DFT results

Task: estimate the PBE result for CsI (space group Fm3̄m) (+2% biaxial strain in the (111) plane).
Answer: calculated lowest direct band-gap energy E_dir 3.984 eV
In the lab, unstrained CsI (B2 (CsCl-type), Pm-3m) shows a band gap of 6.3 eV.

Task: estimate the r2SCAN result for rock-salt ScN (space group Fm3̄m).
Answer: calculated lowest direct band-gap energy E_dir 1.300 eV
Measurements on it find a smallest direct gap of 2.1 eV (rock-salt).

Task: estimate the r2SCAN result for Ba₂BiNbO₆ (space group Amm2).
Answer: calculated lowest direct band-gap energy E_dir 1.056 eV
When Ba2BiNbO6 (double perovskite, R-3) is measured, the smallest direct gap is 3.24 eV (film, UV-vis transmission and reflection).

Task: estimate the PBE result for Pb2SnTiO6 (space group P21/c).
Answer: calculated lowest direct band-gap energy E_dir 1.532 eV

Task: estimate the mBJ result for GeSi3 (space group Fmm2).
Answer: calculated lowest direct band-gap energy E_dir 1.058 eV

Task: estimate the PBEsol result for Sn₂BiTaO₆ (space group Amm2).
Answer: calculated lowest direct band-gap energy E_dir 2.127 eV

Q: What does HSEsol give for CuInSSe (space group Pmm2) (-0.75% uniaxial strain along [100])?
A: The calculated lowest direct band-gap energy E_dir is 0.851 eV.
In experiments on unstrained CuInSSe (alloy, I-42d), the band gap is 1.2 eV.

Q: What does PBEsol0 give for Mg₃Sb₂ (space group P3̄m1) (-0.8% uniaxial strain along [0001])?
A: The calculated lowest direct band-gap energy E_dir is 2.231 eV.